Computed values

We ran HSE06 hybrid DFT on tetragonal AuRh$_2$Ge in P4/mmm, no. 123 (in the Rh$_2$CuGe lattice) and found that its lowest optical phonon frequency at Γ (imaginary shown as negative) is 50.38 cm⁻¹.

We ran SevenNet-0 (machine-learned potential) on CdGaAlSSe3 in P1 (-1% biaxial strain in the (001) plane) and found that its E$_{strained}$ − E$_{unstrained}$ is 0.626 meV per atom and its ⟨σ$_∥$⟩ (tension positive) is -0.388 GPa.

When orthorhombic AlGaB$_2$N$_4$ in Amm2, no. 38 (+0.8% biaxial strain parallel to (001)) is calculated with DD-PBE0, the theoretical energy band gap is 4.70 eV.

When monoclinic PbCa$_2$SrTeSe$_3$ in Pm, no. 6 is calculated with r2SCAN meta-GGA, the static dielectric constant is 23.5.

When hexagonal PtSrP in P$\bar{6}$m2, no. 187 is calculated with HSE06 hybrid DFT (remark: without LO-TO splitting), the highest-frequency Γ mode without LO–TO splitting is 312 cm⁻¹.

We ran HSE06 hybrid DFT on hexagonal CaBaSe$_2$ in P6$_3$/mmc, no. 194 and found that its lowest optical phonon frequency at Γ (imaginary shown as negative) is 51.86 cm⁻¹.

When rhombohedral Pb$_3$Mg$_2$ in R$\bar{3}$m, no. 166 is calculated with rMS-RPBEl, the theoretical energy band gap is 0.00 eV.

We ran r2SCAN meta-GGA on LuNbS2O2 in C2 and found that its nearest-neighbor distance averaged over O atoms is 1.941 Å and its nearest-neighbor distance averaged over S atoms is 2.430 Å.

We ran HSE06+BSE on orthorhombic HfZn$_2$O$_4$ in Imma, no. 74 and found that its BSE refractive index at 589 nm is 2.059.

We ran r²SCAN+SOC on monoclinic IrW$_7$ in C2/m, no. 12 and found that its heat of formation is 0.08 eV/atom.

When rhombohedral SnMo$_3$Ti$_3$Ge in R3, no. 146 is calculated with r²SCAN+SOC, the N(E) within ~0.2 eV of E$_F$ is 0.999 states/eV per atom.

We ran PET-OMat-S (machine-learned potential) on monoclinic ZrY$_2$C$_2$N in C2/m, no. 12 and found that its Voigt–Reuss–Hill shear modulus is 96.72 GPa, its isotropic Young's modulus in the Voigt–Reuss–Hill (VRH) scheme is 240.8 GPa, its maximum phonon frequency at Γ (simulation cell) is 561.7 cm⁻¹, its energy of mixing ΔE$_{mix}$ (reference states: Y$_2$ZrN$_3$ and Y$_2$ZrC$_3$, both in space group P$\bar{3}$m1) is 0.759 meV per atom, its Poisson's ratio (Voigt–Reuss–Hill average) is 0.245 and its v$_L$ (polycrystal) is 7.032 km s⁻¹.

When monoclinic Cd$_2$Pb$_2$SeTe$_3$ in Pm, no. 6 is calculated with DFT-LDA (remark: doubtful: it includes the strain energy of another functional's geometry), the heat of formation is -0.29 eV/atom.

We ran DFT-LDA on Cd2SiS4 in I-42m (on the lattice of Hg2SiS4) and found that its theoretical smallest direct gap is 2.400 eV.

We ran DFT-LDA on rhombohedral Hg$_3$MgS$_3$Se in R3m, no. 160 and found that its atomic volume is 24.6 Å^3/atom.

We ran r2SCAN meta-GGA on rock-salt zirconium(III) nitride (-3% biaxial strain parallel to (111)) and found that its N(E) within ~0.2 eV of E$_F$ is 0.305 states/eV per atom, its average Fermi velocity is 10.32 10⁵ m/s, its Drude plasma energy ħω_p averaged over directions is 8.803 eV, its ab-plane unscreened plasma frequency is 8.862 eV, its ħω_p,c is 8.684 eV and its orientationally averaged ρλ figure of merit is 6.969 10⁻¹⁶ Ω m². In the lab, ZrN (Fm-3m) shows a plasma energy of 8.07 eV (at room temperature, by spectroscopic ellipsometry, on an epitaxial film), a plasma energy of 8.08 eV (film, Drude-Lorentz fit to a published dielectric function) and a plasma energy of 7.35 eV (film, 295 K, Drude-Lorentz fit to published optical spectra).